Simulation summary

| Formula | Space group | Case | Method | V/N [Å³/atom] | observed |
|---|---|---|---|---|---|
| B1 scandium nitride | - | - | r2SCAN meta-GGA | 11.4 | volume = 10.94 Å³/atom (diffraction) |
| AlGaAs$_2$ | P3m1, #156 | pressure: 8 GPa | GFN1-xTB (tight binding) | 20.7 | - |
| β-brass (ZnCu) | Pm$\bar{3}$m, #221 | pressure: 8 GPa | PBE+D3 | 11.8 | ZnCu (Pm-3m) at ambient pressure: volume = 12.77 Å³/atom (diffraction) |
| cubic gallium phosphide | - | - | GFN1-xTB (tight binding) | 22.5 | volume = 20.24 Å³/atom (diffraction) |